hexagonal Bi$_{2}$Ge$_{3}$O$_{9}$ in No. 176, substitutional Ni impurity at the Ge site (Ni$_{\mathrm{Ge}}$), 1 in every 6 substituted | GW (G0W0 from r2SCAN) (remark: doubtful) | calculated largest gap near E$_{F}$ 1.521 eV | calculated ε(lowest unoccupied) − ε(highest occupied) 1.521 eV
orthorhombic ScAgSnS$_{4}$ in No. 74, substitutional Al impurity at the Sn site (Al$_{\mathrm{Sn}}$), 1 in every 4 substituted | HSE | calculated largest gap near E$_{F}$ 1.042 eV
La$_{2}$Sn$_{2}$O$_{7}$ pyrochlore, substitutional C impurity at the O site (C$_{\mathrm{O}}$) (next to 2 Sn), 1 in every 28 substituted | HSE | calculated largest gap near E$_{F}$ 2.333 eV | calculated ε(lowest unoccupied) − ε(highest occupied) 2.333 eV | net magnetic moment of the simulation cell (spin only) 2 μB [experiment: undoped La2Sn2O7 (cubic, Fd-3m): optical gap = 3.93 eV (hydrothermal powder, 13 nm crystallites, from absorption edge, UV-vis diffuse reflectance)]
InWO4F in C2/m, S substituting for O (site 1 of 3), 1 in 16 | r²SCAN | calculated largest gap near E$_{F}$ 3.501 eV | calculated ε(lowest unoccupied) − ε(highest occupied) 3.501 eV
YLuSc2O6 in R3, neutral Sc interstitial, 40-atom cell | TM | calculated largest gap near E$_{F}$ 3.652 eV | calculated ε(lowest unoccupied) − ε(highest occupied) 0.000 eV
monoclinic TeSe$_{2}$ in No. 5 | LDA | calculated largest gap near E$_{F}$ 0.490 eV | calculated ε(lowest unoccupied) − ε(highest occupied) 0.490 eV
tetragonal CdZn$_{2}$Se$_{3}$ in No. 119, neutral Zn self-interstitial (Zn$_{\mathrm{i}}$), 30-atom simulation cell | HSE | calculated largest gap near E$_{F}$ 1.098 eV | calculated ε(lowest unoccupied) − ε(highest occupied) 1.098 eV
orthorhombic CaSc$_{2}$O$_{4}$ in No. 63 | HSE | calculated largest gap near E$_{F}$ 4.516 eV | calculated ε(lowest unoccupied) − ε(highest occupied) 4.516 eV
trigonal Pb$_{5}$CdS$_{6}$ in No. 164, neutral S monovacancy (V$_{\mathrm{S}}$) (site 2 of 3), 36-atom simulation cell | r²SCAN | calculated largest gap near E$_{F}$ 0.650 eV | calculated ε(lowest unoccupied) − ε(highest occupied) 0.650 eV
AgAlS2 in Pna21, Se substituting for S (site 2 of 2), 1 in 16 | B3PW91 | calculated largest gap near E$_{F}$ 3.539 eV | calculated ε(lowest unoccupied) − ε(highest occupied) 3.539 eV [experiment: undoped AgAlS2 (chalcopyrite, I-42d): band gap = 3.13 eV]
tetragonal Zn$_{4}$STe$_{3}$ in No. 121, substitutional Cl impurity at the S site (Cl$_{\mathrm{S}}$), 1 in every 4 substituted | HSE | calculated largest gap near E$_{F}$ 2.076 eV | calculated ε(lowest unoccupied) − ε(highest occupied) 0.000 eV
Sc2In3GaN6 in P3m1 | HSE | calculated largest gap near E$_{F}$ 2.455 eV | calculated ε(lowest unoccupied) − ε(highest occupied) 2.455 eV
triclinic In$_{4}$Al$_{3}$AsSb$_{6}$ in No. 1, neutral As-on-In antisite (As$_{\mathrm{In}}$) (site 3 of 4), 28-atom simulation cell | M05-2X | calculated largest gap near E$_{F}$ 2.309 eV | calculated ε(lowest unoccupied) − ε(highest occupied) 2.309 eV
orthorhombic MgSiPAs in No. 24 | r²SCAN | calculated largest gap near E$_{F}$ 1.559 eV | calculated ε(lowest unoccupied) − ε(highest occupied) 1.559 eV
orthorhombic InGa$_{2}$AlP$_{4}$ in No. 25 | HSE | calculated largest gap near E$_{F}$ 2.224 eV | calculated ε(lowest unoccupied) − ε(highest occupied) 2.224 eV
trigonal Mg$_{2}$CdZnS$_{4}$ in No. 156, substitutional Hg impurity at the Cd site (Hg$_{\mathrm{Cd}}$) (site 2 of 2), 1 in every 6 substituted | GGA-PBEsol | calculated largest gap near E$_{F}$ 1.495 eV | calculated ε(lowest unoccupied) − ε(highest occupied) 1.495 eV
orthorhombic LiH$_{2}$SeI in No. 51, neutral Li monovacancy (V$_{\mathrm{Li}}$), 40-atom simulation cell | HSE | calculated largest gap near E$_{F}$ 4.383 eV | calculated ε(lowest unoccupied) − ε(highest occupied) 0.000 eV
trigonal TiSi$_{3}$O$_{8}$ in No. 143, substitutional N impurity at the O site (N$_{\mathrm{O}}$) (site 3 of 4), 1 in every 24 substituted | HSE | calculated largest gap near E$_{F}$ 2.956 eV | calculated ε(lowest unoccupied) − ε(highest occupied) 1.970 eV | net magnetic moment of the simulation cell (spin only) 1 μB | largest atomic spin magnetic moment 0.586 μB
CoTcCl6 in P-31m, neutral Cl vacancy, 24-atom cell | HSE (remark: doubtful) | calculated largest gap near E$_{F}$ 1.096 eV
orthorhombic Sc$_{3}$Ga$_{3}$Al$_{2}$N$_{8}$ in No. 35, neutral Ga monovacancy (V$_{\mathrm{Ga}}$) (site 2 of 2), 32-atom simulation cell | HSE (remark: doubtful) | calculated largest gap near E$_{F}$ 0.914 eV
rhombohedral Mg$_{2}$ScNbO$_{6}$ in No. 146 | r2SCAN+D3(BJ) | calculated largest gap near E$_{F}$ 4.298 eV | calculated ε(lowest unoccupied) − ε(highest occupied) 4.298 eV
trigonal HfZr$_{2}$S$_{6}$ in No. 164 | HSE | calculated largest gap near E$_{F}$ 0.624 eV | calculated ε(lowest unoccupied) − ε(highest occupied) 0.624 eV
monoclinic Zn$_{3}$Al$_{2}$Zr$_{3}$N$_{8}$ in No. 8, neutral Zr monovacancy (V$_{\mathrm{Zr}}$) (site 2 of 2), 32-atom simulation cell | HSE03 | calculated largest gap near E$_{F}$ 0.859 eV | calculated ε(lowest unoccupied) − ε(highest occupied) 0.000 eV | net magnetic moment of the simulation cell (spin only) 4 μB | largest atomic spin magnetic moment 0.886 μB
tetragonal MgAl$_{2}$Se$_{4}$ in No. 111 | HSE12 | calculated largest gap near E$_{F}$ 3.394 eV | calculated ε(lowest unoccupied) − ε(highest occupied) 3.394 eV
monoclinic Pb$_{7}$S$_{3}$Se$_{4}$ in No. 12, neutral Se-on-S antisite (Se$_{\mathrm{S}}$) (site 2 of 2), 42-atom simulation cell | HSE | calculated largest gap near E$_{F}$ 0.772 eV | calculated ε(lowest unoccupied) − ε(highest occupied) 0.772 eV
Mg2Zn4S5Se in Cm, In substituting for Zn (site 2 of 4), 1 in 12 | M06-SX | calculated largest gap near E$_{F}$ 2.211 eV | largest atomic spin magnetic moment 0.229 μB
monoclinic NaFeSe$_{2}$O$_{8}$ in No. 12, substitutional F impurity at the O site (F$_{\mathrm{O}}$) (site 3 of 3), 1 in every 24 substituted | HSE | calculated largest gap near E$_{F}$ 1.982 eV | calculated ε(lowest unoccupied) − ε(highest occupied) 0.269 eV | net magnetic moment of the simulation cell (spin only) 14 μB | largest atomic spin magnetic moment 4.170 μB
huntite-type TmAl$_{3}$B$_{4}$O$_{12}$, neutral B monovacancy (V$_{\mathrm{B}}$) (site 1 of 2), 40-atom simulation cell | r²SCAN (remark: doubtful: the cell isn't fully relaxed) | calculated largest gap near E$_{F}$ 4.651 eV | calculated ε(lowest unoccupied) − ε(highest occupied) 0.691 eV
monoclinic MgCdZnSe$_{3}$ in No. 8, substitutional In impurity at the Zn site (In$_{\mathrm{Zn}}$), 1 in every 6 substituted | GGA-PBEsol | calculated largest gap near E$_{F}$ 1.119 eV | calculated ε(lowest unoccupied) − ε(highest occupied) 0.000 eV
hexagonal InGaS$_{3}$ in No. 169 | HSE | calculated largest gap near E$_{F}$ 3.248 eV | calculated ε(lowest unoccupied) − ε(highest occupied) 3.248 eV [experiment: band gap = 2.73 eV (imaging spectroscopic ellipsometry)]
rhombohedral Al$_{4}$C$_{3}$ in No. 166 | mBJ | calculated largest gap near E$_{F}$ 2.025 eV | calculated ε(lowest unoccupied) − ε(highest occupied) 2.025 eV [experiment: band gap = 3.0 eV (approximate value)]
pyrite PtN$_{2}$, substitutional Nb impurity at the Pt site (Nb$_{\mathrm{Pt}}$), 1 in every 8 substituted | N12-SX | calculated largest gap near E$_{F}$ 1.146 eV | calculated ε(lowest unoccupied) − ε(highest occupied) 1.146 eV | net magnetic moment of the simulation cell (spin only) 1 μB | largest atomic spin magnetic moment 0.758 μB